Calculated properties

| formula | space group | case | functional | remark | result | experiment |
|---|---|---|---|---|---|---|
| MnC2O6 | P21/c | spins alternating (001) planes | r2SCAN+D3(BJ) | - | a 4.705 angstrom; lattice constant b 6.688 angstrom; c-axis length 7.737 angstrom; mass density 2.423 g/cc; average nearest-neighbor distance ⟨d_NN⟩ 1.351 angstrom | - |
| orthorhombic Fe1 H4 Na1 | Cmmm | - | PET-OMat-S (machine-learned potential) | doubtful: it includes the strain energy of another functional's geometry | E_form 0.13 eV atom⁻¹ | - |
| germanium selenide | - | ultrathin sheet, -2% biaxial strain in its plane | PET-OMat-S (machine-learned potential) | doubtful: it relaxed to a cell whose proportions differ from the given one's by over 8% | energy difference ΔE with respect to the unstrained lattice 5.723 meV/atom; mean in-plane 2D stress (positive = tensile) -1.143 N/m | - |
| orthorhombic Ga2 In2 Se1 Te3 | Pmm2 | at 4.5 GPa | DFT (PBEsol) | - | a 4.047 angstrom; lattice constant b 5.815 angstrom; c-axis length 8.184 angstrom; mass density 7.163 g/cc; average nearest-neighbor distance ⟨d_NN⟩ 2.813 angstrom; shortest Ga–neighbor distance in the first coordination shell 2.727 angstrom | - |
| Zr4Al2SbP | Pm | -1.5% biaxial strain in the (001) plane | MACE-MPA-0 (machine-learned potential) | - | energy difference ΔE with respect to the unstrained lattice 5.244 meV/atom; average in-plane normal stress (+ tensile, − compressive) -2.907 GPa | - |
| Co3NiGe4 | R3 | +0.8% biaxial strain in the (0001) plane | PET-OMAD-S (machine-learned potential) | - | energy difference ΔE with respect to the unstrained lattice 1.400 meV/atom; average in-plane normal stress (+ tensile, − compressive) 2.300 GPa | - |
| tetragonal Ba2 Nb1 O6 Ti1 | P4/mmm | - | revTPSS | - | density of states within about 0.2 eV of the Fermi energy 0.202 states/eV per atom | - |
| rhombohedral Mo1 Na1 O2 | R-3m | -1.2% biaxial strain in the (0001) plane | DFT (PBEsol) | - | a 2.792 angstrom; c-axis length 17.86 angstrom; mass density 6.233 g/cc; average nearest-neighbor distance ⟨d_NN⟩ 2.155 angstrom; shortest O–neighbor distance in the first coordination shell 2.114 angstrom; first-shell O bond distance (max.) 2.278 angstrom | unstrained Mo1 Na1 O2 (α-NaFeO2 type, R-3m): a = 2.92, c = 17.12 Å |
| monoclinic C3 Nb4 Ta2 | C2/m | C2/m order with 44% unlike pairs | DFT (PBE) | - | density of states within about 0.2 eV of the Fermi energy 0.342 states/eV per atom; energy per atom referenced to the C2/m-ordered phase with 50% unlike pairs -0.235 meV/atom | - |
| cubic copper | Fm-3m | - | GFN1-xTB (tight binding) | - | VRH shear modulus G 18.56 GPa; modulus of elasticity (Hill average) 51.28 GPa; elastic stiffness constant C11 87.60 GPa; elastic stiffness constant C12 64.34 GPa; elastic stiffness constant C44 25.39 GPa; Poisson's ratio ν_H in the Hill approximation 0.382 | shear modulus = 44 GPa (fcc), Young's modulus = 124 GPa (fcc), C11 = 168 GPa (fcc, single crystal, 298 K), C12 = 121.4 GPa (single crystal, 300 K), C44 = 75.5 GPa, Poisson's ratio = 0.34 (polycrystal, 295 K) |
| hexagonal manganese diboride | P6/mmm | +4.5% shear strain between [11-20] and [0001] | DFT-LDA | not the ground state | density of states within about 0.2 eV of the Fermi energy 0.340 states/eV per atom; average Fermi velocity 4.608 10⁵ m/s; spin polarisation in the vicinity of the Fermi level -0.21 %; maximum local spin moment 1.682 Bohr magnetons | unstrained MnB2 (P6/mmm): ordered moment = 2.6 μB (for Mn, 77 K) |
| monoclinic Al2 Ga1 N4 Y1 | Pm | - | MACE-MPA-0 (machine-learned potential) | without LO-TO splitting | ω_max(Γ) 702 cm^-1 | - |
| Hf3ZrS4Se4 | P3m1 | +1.6% biaxial strain in the (0001) plane | PBE+D3(BJ) | - | atomic volume 23.5 A^3/atom | - |
| CoAl | R-3m | - | DFT (PBEsol) | - | atomic volume 12.0 A^3/atom | - |
| anatase-type tin dioxide | - | at 9 GPa | DFT (PBEsol) | doubtful | harmonic average of the effective mass of holes over crystal directions 2.534 m_0 | - |
| Ru7Co | Im-3m | - | LDA (VWN) | doubtful | density of states within about 0.2 eV of the Fermi energy 2.242 states/eV per atom | - |
| trigonal Hf1 O6 Si1 Zr1 | P3m1 | on the lattice of HfZrTiO6 | GW (G0W0@PBE) | - | calculated direct band gap 3.769 eV | - |
| FeCo2Si6 | P-3m1 | - | DFT-LDA | - | density of states within about 0.2 eV of the Fermi energy 0.504 states/eV per atom | - |
| monoclinic Pt2 Se4 Te2 V1 | C2/m | - | PBE+D3(BJ) | - | total magnetic moment per atom 0.18 μB per atom | - |
| tetragonal hafnium titanate | P-4m2 | - | DFT (PBE) | - | min. optical phonon freq. at Γ (imag. as negative) -138.6 cm^-1 | - |
| SrLa2ZrO6 | P21/c | - | DFT (PBEsol) | doubtful | harmonic average of the effective mass of holes over crystal directions 1.803 m_0 | - |
| SnCSi2O8 | C2 | at 2 GPa | DFT (PBE) | - | a 6.415 angstrom; lattice constant b 6.405 angstrom; c-axis length 7.059 angstrom; mass density 3.606 g/cc; average nearest-neighbor distance ⟨d_NN⟩ 1.564 angstrom; shortest Si–neighbor distance in the first coordination shell 1.632 angstrom | - |
| cubic Ba1 Sr3 | Fm-3m | - | DFT (PBEsol) | - | atomic volume 53.3 A^3/atom | - |
| Zn4S2SeTe | R3m | - | Stillinger-Weber (force field) | - | atomic volume 22.9 A^3/atom | - |